DFT results

HSE06 hybrid DFT predicts that Ti3SnO8 in Cmmm has a computed bandgap of 3.4 eV. r²SCAN+U gives PbNiF6 in R-3 a computed bandgap of 2.3 eV. vdW-DF-cx predicts that Nb<sub>3</sub>S<sub>2</sub> in No. 139 has a computed bandgap of 0.0 eV. r2SCAN meta-GGA predicts that La<sub>2</sub>MgSnO<sub>6</sub> in No. 14 has a computed bandgap of 4.8 eV. HSE06 hybrid DFT predicts that Cu<sub>2</sub>ZnSnTeSe<sub>3</sub> in No. 1 has a computed bandgap of 0.7 eV. HSE06 hybrid DFT gives CaMgZnAs2 in P3m1 a computed bandgap of 1.6 eV. r2SCAN meta-GGA predicts that Ti₃ZnB₄ in Pmmm, no. 47 has a computed bandgap of 0.0 eV. G0W0 with spin-orbit coupling gives PbZrO<sub>3</sub> in No. 38 a computed bandgap of 3.7 eV. In experiments on CuAlS2 (I-42d), the band gap is 3.5 eV (chalcopyrite, 298 K). HSE06 hybrid DFT gives chalcopyrite CuAlS<sub>2</sub> a computed bandgap of 3.2 eV. HSE06 hybrid DFT predicts that high-temperature BaSiO<sub>3</sub> has a computed bandgap of 6.4 eV. HSE06 hybrid DFT predicts that K<sub>2</sub>Cd(CO<sub>3</sub>)<sub>2</sub> in No. 166 has a computed bandgap of 4.6 eV. HSE06 hybrid DFT predicts that Sr<sub>2</sub>SiO<sub>3</sub>Cl<sub>2</sub> in No. 87 has a computed bandgap of 6.7 eV. DD-r²SCANH with spin-orbit coupling predicts that Ca<sub>2</sub>Zr<sub>3</sub>O<sub>8</sub> in No. 12 has a computed bandgap of 6.7 eV. HSE06 hybrid DFT gives BeHCl in No. 71 a computed bandgap of 5.9 eV. HSE06 hybrid DFT gives AgCdAlTe3 in C2221 a computed bandgap of 1.9 eV. HSE06 hybrid DFT gives MgSiTeO<sub>6</sub> in No. 163 a computed bandgap of 5.3 eV. HSE06 hybrid DFT gives Bi<sub>2</sub>O<sub>2</sub>(SO<sub>4</sub>) in No. 15 a computed bandgap of 4.1 eV. In the lab, Rb2SnCl6 (Fm-3m) shows an optical gap of 4.42 eV (powder, diffuse reflectance). r2SCAN meta-GGA gives vacancy-ordered double perovskite Rb2SnCl6 in Fm-3m a computed bandgap of 3.0 eV. Experiment gives Ba0.5Sr0.5TiO3 (alloy, Pm-3m) an optical gap of 3.2 eV (film, spin-coated at 8000 rpm on Si(100), annealed 850 C, reflectance Tauc plot). r²SCANh gives BaSrTi<sub>2</sub>O<sub>6</sub> in No. 123 a computed bandgap of 3.0 eV. HSE06 hybrid DFT predicts that orthorhombic Sr<sub>2</sub>Ge in No. 62 has a computed bandgap of 0.8 eV. DD-RSH-CAM with spin-orbit coupling predicts that orthorhombic CaHfO<sub>3</sub> has a computed bandgap of 7.5 eV. HSE06 hybrid DFT predicts that Cu<sub>2</sub>InAlTe<sub>4</sub> in No. 82 has a computed bandgap of 1.6 eV. HSE06 hybrid DFT predicts that grossular (Ca<sub>3</sub>Al<sub>2</sub>Si<sub>3</sub>O<sub>12</sub>) has a computed bandgap of 7.1 eV. r2SCAN meta-GGA gives Pd2AgGa in P4/mmm a computed bandgap of 0.0 eV.